DFT results

ordered Mg<sub>0.5</sub>Hg<sub>0.5</sub>Se [P-4m2] by HSE06 → calculated smallest direct gap 1.331 eV
ordered Ga<sub>0.875</sub>Al<sub>0.125</sub>S [P3m1] by r2SCAN+D3(BJ) → hole mass (harmonic mean over directions) 0.617 m_e, shear modulus (Hill average) 22.63 GPa, Young's modulus (Hill average) 56.08 GPa, elastic constant C11 123.6 GPa, elastic constant C12 32.60 GPa
Mo<sub>2</sub>NbW<sub>8</sub> [C2/m], P = 6 GPa by PBEsol → density of states within about 0.4 eV of the Fermi level 0.462 states/eV per atom
CoHfSi<sub>2</sub>Zr [C2/m] by vdW-DF2 → calculated band gap 0.00 eV
Ni<sub>3</sub>Si<sub>4</sub> [C2/m] by RPA@r2SCAN → formation energy -0.28 eV/atom
SSb<sub>2</sub>Te<sub>2</sub> [P2/m], uniaxial [010] strain of -2% by r2SCAN+D3(BJ) → volume 29.8 Å³/atom
Al<sub>3</sub>Co<sub>4</sub>Nb [I4/mmm] by r2SCAN+rVV10 → net magnetic moment 0.28 μB/atom
Nb4Ga3Al [Pmm2] by r2SCAN → formation energy -0.40 eV/atom
Co<sub>8</sub>TaW<sub>3</sub> [P-4m2] by optB86b-vdW (remark: doubtful: it includes the strain energy of another functional's geometry) → formation energy -0.06 eV/atom
MoN<sub>2</sub>Nb [P-3m1] by PBEsol → formation energy -0.93 eV/atom
AgAlPtRh [F-43m] by PET-OMat-S (machine-learned potential) (remark: doubtful: the cell is unstable against strain in DFT) → elastic constant C11 134.1 GPa, elastic constant C12 180.4 GPa, elastic constant C44 29.83 GPa
4H-Ge by Tersoff (force field) → volume 22.6 Å³/atom; vs expt.: Ge (Fd-3m): volume 22.64 Å³/atom (298 K, diffraction)